When MgTiO3 (R-3) is measured, the volume is 10.25 Å³/atom (diffraction). Calculations on geikielite (magnesium titanium trioxide) (R-3) with HSE06 hybrid DFT yield a volume of 10.2 Å³ per atom.
With r2SCAN meta-GGA, we obtain for Mn2GeO6 (P4_2/mnm) an energy of formation of -1.94 eV per atom.